Calculated properties

TlHCl2 (P21/m, monoclinic), In_Tl, 1 out of 8 by rVV10 -> substitution energy E_sub 0.29 eV
WNb2CN2 (P-6m2, hexagonal), (11-20) surface plane, 7.3 Å slab by PBEsol -> vacuum work function 4.30 eV
lacunar spinel GaMo4S8 (F-43m, cubic), Se_S (3-fold site), doped with 12.5% selenium by r2SCAN -> spin polarization around the Fermi energy -30.39 %, total magnetization of the cell 0.999 Bohr magnetons, maximum site-projected spin moment 0.204 Bohr magnetons
NiFeB (Ima2, orthorhombic) by PBEsol -> magnetic moment per atom 0.70 μB/atom
Co3Ta4 (P6/mmm, hexagonal), B_i (q = 0), simulation box of 28 atoms by r2SCAN -> near-Fermi-level density of states (DOS, window half-width ≈ 0.4 eV) 0.840 states/eV per atom
Zn7Se6Te (Imm2), neutral Zn vacancy (site 3 of 4), 28-atom cell, from the pure elements by rev-vdW-DF2 (remark: doubtful: it includes the strain energy of another functional's geometry) -> defect formation energy 2.27 eV
Pb2Sn8Se5Te5 (P1), neutral Sn-on-Pb antisite (next to 6 Se), 40-atom cell by HSE06 -> calculated max. energy gap near EF 0.309 eV, calculated E_LUMO − E_HOMO 0.309 eV
Ba4SiGeO8 (Pm) by LAK -> calculated E_gap 4.73 eV
GaAu2Sr (P63/mmc, hexagonal) by PBEsol -> lowest optical phonon frequency at Γ (imaginary shown as negative) 37.22 cm⁻¹
ZrBaP2 (R-3m, rhombohedral), (11-20) surface plane, 3.9 Å slab by vdW-DF-cx -> electron affinity 2.59 eV
AlCo2Ti (P4/mmm, tetragonal), Zr_Ti, 1 out of 8 by N12 -> near-Fermi-level density of states (DOS, window half-width ≈ 0.4 eV) 0.717 states/eV per atom, spin polarization around the Fermi energy 11.55 %, total magnetization of the cell 5.014 Bohr magnetons, maximum site-projected spin moment 0.370 Bohr magnetons
NbTa2Hf2C5 (I4/mmm, tetragonal) by SevenNet-l3i5 (machine-learned potential) -> B0 279 GPa
chalcopyrite SnCdP2 (I-42d, tetragonal), Ti_Sn, 1 out of 8 by MS1 (remark: doubtful: it includes the strain energy of another functional's geometry) -> substitution energy E_sub -0.81 eV
PbZrO3 (Imma), Au substituting for Pb, 1 in 8 by HSE06 -> calculated max. energy gap near EF 2.980 eV, calculated E_LUMO − E_HOMO 0.000 eV, total magnetization of the cell 1 Bohr magnetons, maximum site-projected spin moment 0.302 Bohr magnetons
CuPt2Co (R3m, rhombohedral), (11-20) surface plane, 8.0 Å slab by HSE06 -> calculated E_gap 0.00 eV
SnGeS2SeTe (P1, triclinic) by r2SCAN+D3(BJ) -> ΔHf -0.24 eV per atom
pyrite-type IrS2 by MACE-MPA-0 (machine-learned potential) -> V/N 15.6 Å3/atom; vs experiment: IrS2 (Pnma): volume = 16.54 Å³/atom (diffraction)
RuPtP (F-43m) by r2SCAN -> V/N 14.4 Å3/atom
seligmannite PbCuAsS3, V_As (q = 0) (site 2 of 2), simulation box of 24 atoms by r2SCAN+rVV10 (remark: doubtful: the moment doesn't fit the electron count, so bands are partly filled on this k-mesh) -> calculated max. energy gap near EF 1.104 eV, calculated E_LUMO − E_HOMO 0.000 eV; vs experiment: undoped PbCuAsS3 (Pmn21): band gap = 1.33 eV (295 K)
Sn3Cu2Au (R-3, rhombohedral), (11-20) surface plane, 7.3 Å slab by r2SCAN -> vacuum work function 4.34 eV
CdBr2 (R-3m, rhombohedral), 2D slab, 4 layers thick by HSE06+D3 -> calculated E_gap 4.19 eV
spinel Cr2HgSe4, V_Se (q = 0), 28-atom supercell, referenced to the pure elements by HSE06 (remark: doubtful: it includes the strain energy of another functional's geometry) -> defect formation energy 2.13 eV
Ni2UP2 (I4/mmm, tetragonal), V_Ni (q = 0), 25-atom supercell, referenced to the pure elements by optPBE-vdW (remark: doubtful: it includes the strain energy of another functional's geometry) -> defect formation energy 0.53 eV
Cs2TeO3 (P3, trigonal), Sb_Te, 1 out of 6 by r2SCAN -> substitution energy E_sub 0.86 eV
Pd3IrNb4Si4 (Pm, monoclinic) by vdW-DF2 -> near-Fermi-level density of states (DOS, window half-width ≈ 0.4 eV) 0.533 states/eV per atom
InCsBr2 (C2/c, monoclinic), (001) surface plane, 16.7 Å slab by sX-LDA -> ionization energy 4.82 eV
Nb3Si2 (P4/mbm, tetragonal), Zn_Nb (6-fold site), 1 out of 18 by r2SCAN+SOC -> substitution energy E_sub 2.58 eV
VRh2Ga (P4/mmm), Cu substituting for Rh, 1 in 16 by PBEsol -> near-Fermi-level density of states (DOS, window half-width ≈ 0.4 eV) 0.645 states/eV per atom
Sn5In4 (C2/m, monoclinic), (010) surface plane, 7.2 Å slab by r2SCAN -> vacuum work function 4.10 eV
TlCuMnSe2 (I-4m2), Al substituting for Mn, 1 in 5 by r2SCAN+rVV10 (remark: not the ground state) -> total magnetization of the cell 19.01 Bohr magnetons, maximum site-projected spin moment 4.238 Bohr magnetons
Sc2S3 (Fddd, orthorhombic), Se_S (site 2 of 2), 1 out of 24 by AM05 (remark: doubtful: it includes the strain energy of another functional's geometry) -> substitution energy E_sub 0.33 eV
Ni3Au2CuSn6 (P-31m), (10-10) surface, 12.2 Å film by r2SCAN -> vacuum work function 4.59 eV